crystal, symmetry, system, functional, remark, result, observed
CoNi₂PtSi₄, No. 6, "Ga incorporated on the Si sublattice (Ga_Si) (site 2 of 4), 25% Ga doping", r2SCAN meta-GGA, -, lattice parameter a 5.230 Å; lattice constant b 3.340 Å; c-axis length 5.937 Å; average distance from the dopant site to its 8 nearest neighbors 2.504 Å; per-atom volume change ΔV/V0 2.772 %, -
MgZnO2, P3m1, -, MACE-MPA-0+D3(BJ) (machine-learned potential), -, V/N 12.0 Å³/atom, -
ordered Sc₀.₈In₀.₂N, No. 166, -, DFT (PBEsol), -, Hill shear modulus 139.1 GPa; Young's modulus E in the Hill approximation 340.9 GPa; elastic constant C11 415.3 GPa; elastic constant C12 109.4 GPa, -
2H-tantalum(IV) sulfide, -, "sheet, N = 3 layers", PBE+D3(BJ), -, mean nearest-neighbor separation 2.468 Å; vertical distance between the top and bottom atoms 15.19 Å; mean interlayer distance 6.026 Å, -
3C-SiC, F-43m, "neutral Si vacancy, 54-atom cell, Si-rich", DFT (PBE), -, defect formation energy 7.27 eV, -
Fe3Ni2, C2/m, -, DFT (PBEsol), -, N(E) within ~0.4 eV of EF 1.066 states/eV per atom; near-EF spin polarization -50.48 %; highest spin magnetic moment among all atomic sites 2.606 μ_B, "Fe0.6Ni0.4 (alloy, Fm-3m): ordered moment 2.44 μB (polycrystal, for Fe, 298 K, disordered, neutron scattering)"
1T-HfS2, P-3m1, "sheet, 1 layer", PBE+D3(BJ), -, mean nearest-neighbor separation 2.541 Å; vertical distance between the top and bottom atoms 2.908 Å; lattice parameter a 3.610 Å, -
AlB2, P6/mmm, -, PET-OMAD-S (machine-learned potential), -, V/N 8.5 Å³/atom, -
AlCuSSe, No. 8, with -2.25% equibiaxial strain parallel to (112̄0) in the ordered crystal's frame, r2SCAN meta-GGA, -, calculated widest band gap in the vicinity of the Fermi level 0.369 eV; calculated gap between the highest occupied and lowest unoccupied levels 0.369 eV, -
GeNiPdSi, No. 31, "(010) surface, 11.5 Å slab", DFT (PBE), -, N(E) within ~0.2 eV of EF 0.538 states/eV per atom, -
scandium tantalate (ScTaO₄), No. 119, "(100) surface, 3.9 Å slab", HSE06 hybrid DFT, -, calculated energy gap 5.81 eV, -
ScIn2Al3S3Te6, -, sheet, DFT (PBE), -, calculated energy gap 0.00 eV, -
ordered YAl₁.₅Ga₀.₅N₃, No. 1, -, PET-OMat-S (machine-learned potential), -, V/N 12.8 Å³/atom, -
boron nitride (BN), No. 187, "sheet, N = 3 layers", rev-vdW-DF2, -, hole effective mass (harmonic mean over directions) 1.270 mₑ, -
ordered Ta₀.₅Nb₀.₅C, No. 187, "Sb incorporated on the Nb sublattice (Sb_Nb), 1/9 substitution", PET-OMat-S (machine-learned potential), -, energy of substitution 3.88 eV, -
ordered In₀.₄Ga₀.₄Al₀.₂As, No. 160, "neutral In-on-As antisite (In_As) (next to 1 Al and 3 In), 40-atom supercell, referenced to the pure elements", r²SCAN+D3(BJ), doubtful: it includes the strain energy of another functional's geometry, defect formation energy 2.45 eV, -
ordered GaTe₀.₅Se₀.₂₅S₀.₂₅, No. 8, -, r²SCAN+D3(BJ), -, average distance from Se to its 3 nearest neighbors 2.468 Å; average distance from Te to its 3 nearest neighbors 2.638 Å, -
BiSe₄Ta, No. 10, "sheet, N = 2 layers", DFT-LDA, doubtful, E_vac − EF 5.63 eV, -
zinc-blende Si₀.₅Ge₀.₅, No. 216, -, DFT (PBEsol), -, calculated Eg (direct) 1.579 eV, -
CoCu₄, No. 12, "Ni incorporated on the Cu sublattice (Ni_Cu) (next to 2 Co and 10 Cu), 12.5% Ni doping", DFT (PBEsol), -, lattice parameter a 8.309 Å; lattice constant b 2.469 Å; c-axis length 6.133 Å; average distance from the dopant site to its 12 nearest neighbors 2.495 Å; per-atom volume change ΔV/V0 -0.900 %, -
AgAl₃Cu, No. 156, "(112̄0) surface, 4.3 Å slab", DFT (PBE), -, mean nearest-neighbor separation 2.583 Å; film thickness t from the outermost nuclear positions 2.545 Å; min. internuclear distance 2.530 Å, -
LiBO2, P21/c, "(010) surface, 10.9 Å film", HSE06@PBE, -, calculated energy gap 6.92 eV, bulk LiBO2 (P21/c): optical gap 7.56 eV (vacuum-UV transmission cutoff)
titanium(III) oxyfluoride (TiOF), No. 166, "(0001) surface, 11.5 Å slab", DFT (PBEsol), -, net magnetic moment μ 0.33 μB per atom, -
4H-barium ruthenate, -, "In incorporated on the Ru sublattice (In_Ru), 1/8 substitution", DFT (PBEsol), -, energy of substitution -0.46 eV, -
Al₂GaNP₂, No. 156, -, TPSS, -, calculated gap between the highest occupied and lowest unoccupied levels 0.000 eV, -
zinc-blende gallium antimonide, No. 216, "S incorporated on the Sb sublattice (S_Sb), 1/16 substitution", DFT (PBEsol), -, lattice parameter a 6.094 Å; average distance from the dopant site to its 4 nearest neighbors 2.509 Å; per-atom volume change ΔV/V0 -0.901 %, -
Ba2SrPbSn4O12, I4/mmm, -, mBJ, doubtful, hole effective mass (harmonic mean over directions) 1.363 mₑ, -
LiZn₃, No. 194, "Ag incorporated on the Zn sublattice (Ag_Zn), 16.7% Ag doping", optB86b-vdW, -, N(E) within ~0.4 eV of EF 0.271 states/eV per atom, -
AlAsIn₂Sb₂, No. 156, "(112̄0) surface, 6.6 Å slab", DFT (PBE), -, electron affinity (EA) 4.41 eV, -
Al₆Cu₅Ir, No. 47, "neutral vacancy on the Cu sublattice (V_Cu) (next to 8 Al, 5 Cu and 1 Ir), 24-atom supercell", r2SCAN meta-GGA, -, N(E) within ~0.4 eV of EF 0.231 states/eV per atom, -
B₂O₆Sr₂Zn, No. 12, -, MACE-MPA-0+D3(BJ) (machine-learned potential), -, V/N 11.7 Å³/atom, -
C₂PtRb₂, No. 164, "(112̄0) surface, 11.0 Å slab", r2SCAN meta-GGA, -, electron affinity (EA) 1.00 eV, -